Computed values

With PBEsol, we obtain for the Cu2GaTi3(1 0 1) surface (P4/mmm) (10.8 Å film) a surface energy of 2.24 J/m².

With LDA, we obtain for the CoIr(10-10) surface (P-3m1) (9.2 Å film) a net moment of 0.82 μB per atom.

With r²SCAN+D3(BJ)-ATM, we obtain for the Al2BGaN4(1 0 0) surface (I-4) (4.2 Å film) a surface energy of 2.28 J/m².

With PBEsol, we obtain for CSV2 (R-3m) a density of states within about 0.4 eV of the Fermi level of 0.667 states/eV per atom.

With PBEsol, we obtain for the (110) surface of LaSc5Zn4 (P4/mmm) (4.7 Å film) a work function of 3.54 eV.

Calculations on the (100) surface of Zr2TaSi2 (P4/mbm) (13.7 Å film) with vdW-DF-C09 yield a density of states within about 0.2 eV of the Fermi level of 0.795 states/eV per atom.

With HSE06, we obtain for the (010) surface of Mn6Ga5Al (Cmmm) (17.1 Å film) a work function of 4.28 eV.

With r2SCAN, we obtain for the CoCu3Ni(1 1 0) surface (I4mm) (3.5 Å film) a surface energy of 2.03 J/m².

With LDA, we obtain for HfO8SiSn2 (Immm) a mean electron mass of 0.31 electron masses.

When bulk AlAu (monoclinic B31, P21/m) is measured, the band gap is 0 eV (metallic, no gap). With HSE06, we obtain for the AlAu(1 0 0) surface (I4/mcm) (13.1 Å film) a calculated band gap of 0.00 eV.

With HSE06, we obtain for an O dopant on a N site in NY5 (R-3m) (1 in 4) (remark: doubtful: it includes the strain energy of another functional's geometry) a substitution energy of -2.24 eV.

Calculations on the (110) surface of IrPdCuGa (F-43m) (8.4 Å film) with PET-OMat-S (machine-learned potential) yield a surface energy of 1.54 J/m².

With PBEsol, we obtain for a neutral native Ga interstitial in Al2GaY8 (P-1) (33-atom cell, from the pure elements) a defect formation energy of -0.55 eV.

With PET-MAD-S 1.6 (machine-learned potential), we obtain for the SrTe2(1 0 0) surface (I4/mcm) (10.4 Å film) a surface energy of 0.46 J/m².

Measurements on BaO3Zr (Pm-3m) find a shear modulus of 103 GPa, a Young's modulus of 240.5 GPa (polycrystal, 96% dense, 298 K) and a Poisson's ratio of 0.31. Calculations on BaO3Zr (I4/mcm) with HSE06 (remark: doubtful: two programs disagree under PBEsol) yield a shear modulus (Hill average) of 97.53 GPa, a Young's modulus (Hill average) of 243.3 GPa, an elastic constant C44 of 86.72 GPa, a Poisson's ratio (Hill average) of 0.247, a longitudinal speed of sound in a polycrystal of 6.825 km/s and a transverse speed of sound in a polycrystal of 3.955 km/s.

Calculations on Al7NiRu6 (R-3) with HSE06 yield a density of states within about 0.4 eV of the Fermi level of 0.391 states/eV per atom.

With r2SCAN, we obtain for ordered Hf4AuSi0.5Ge0.5C2 (Imm2) a calculated band gap of 0.00 eV.

With HISS, we obtain for Ge2PdPt3 (Pmc21) a calculated band gap of 0.00 eV.

With PBEsol, we obtain for a neutral vacancy on the Mg sublattice in GaMg4Rh (I4/mcm) (24-atom cell) a density of states within about 0.4 eV of the Fermi level of 0.414 states/eV per atom.

With PBEsol, we obtain for CaZnGe2N4 (I-4) a density of 5.137 g/cm³, a mean distance to the nearest neighbour of 1.946 Å, a lattice constant a of 4.953 Å, a lattice constant c of 8.084 Å and a mean distance from Ge to its 4 nearest neighbours of 1.869 Å.

With r²SCAN+D4, we obtain for a neutral vacancy on the Al sublattice (site 1 of 3) in ordered In0.25Ga0.25Al0.5P (P-4m2) (32-atom cell) a calculated widest gap near the Fermi level of 1.502 eV and a calculated gap between filled and empty levels of 0.000 eV.

Calculations on LiMgRh8Zn2Ga4 (I4/mmm) with PET-OMAD-S (machine-learned potential) yield a volume of 13.2 Å³ per atom.

Calculations on the (001) surface of Ga4SiO8 (C2/m) (15.1 Å film) with r²SCAN+D3(BJ) yield a calculated band gap of 1.79 eV.

Calculations on Y substituting for Ti in MoSi2-type Ti2Pd (I4/mmm) (1 in 18) with PBEsol yield a density of states within about 0.4 eV of the Fermi level of 0.804 states/eV per atom.